Simulation summary

1. β-cobalt monoaluminide: BLYP net magnetization 0.00 Bohr magnetons per atom
2. cubic Laves phase cerium dialuminide: hybrid DFT (HSE06) net magnetization 0.43 Bohr magnetons per atom
3. C15 HfV2 [Fd-3m]: rev-vdW-DF2 net magnetization 0.00 Bohr magnetons per atom
4. L12 CoPt₃: optB88-vdW net magnetization 0.72 Bohr magnetons per atom [observed: saturation moment per atom = 0.61 μB]
5. triclinic NaYbP₂S₆ [No. 2]: DFT (PBEsol) net magnetization 0.09 Bohr magnetons per atom
6. C15 ZrCo2 [Fd-3m]: MS2 net magnetization 0.58 Bohr magnetons per atom
7. TaMn2 [P63/mmc]: HSE06+D3 (remark: in its own antiferromagnetic order) net magnetization 0.00 Bohr magnetons per atom
8. tetragonal manganese distannide [No. 140]: B3LYP (remark: in its own antiferromagnetic order) net magnetization 0.00 Bohr magnetons per atom
9. cubic nickelous oxide: BLYP (remark: in its own antiferromagnetic order) net magnetization 0.00 Bohr magnetons per atom
10. monoclinic potassium ytterbium double tungstate: DFT (PBEsol) net magnetization 0.08 Bohr magnetons per atom
11. orthorhombic cerium monosilicide [No. 62]: DFT (LDA) net magnetization 0.14 Bohr magnetons per atom [observed: saturation moment per atom = 0.875 μB (orthorhombic FeB-type, single crystal)]
12. double perovskite barium nickel tungstate: RPBE (remark: in its own antiferromagnetic order) net magnetization 0.00 Bohr magnetons per atom
13. LaTi2Al20 [Fd-3m]: r2SCAN+rVV10 net magnetization 0.00 Bohr magnetons per atom
14. half-Heusler MnPtSn [F-43m]: r2SCAN+D4 net magnetization 1.31 Bohr magnetons per atom [observed: saturation moment per atom = 1.17 μB (C1b)]
15. covellite CuS [P63/mmc]: rVV10 net magnetization 0.00 Bohr magnetons per atom
16. iridium: rVV10 net magnetization 0.00 Bohr magnetons per atom
17. Cr [Im-3m]: OFR2 (remark: in its own antiferromagnetic order) net magnetization 0.00 Bohr magnetons per atom
18. spinel CuRh₂S₄ [No. 227]: vdW-DF2 net magnetization 0.00 Bohr magnetons per atom
19. kagome metal CsTi₃Bi₅: rev-vdW-DF2 net magnetization 0.00 Bohr magnetons per atom
20. delta-molybdenum mononitride [No. 186]: RPBE net magnetization 0.00 Bohr magnetons per atom
21. Pb2(VO)3(SeO3)5 [Pnma]: r2SCAN+D4 (remark: in its own antiferromagnetic order) net magnetization 0.00 Bohr magnetons per atom
22. B2 RuGa [Pm-3m]: vdW-DF3-opt2 net magnetization 0.00 Bohr magnetons per atom
23. A15 Nb₃Ir: DFT (PBE) net magnetization 0.00 Bohr magnetons per atom
24. pyrite-type MnTe2 [Pa-3]: rVV10 net magnetization 1.06 Bohr magnetons per atom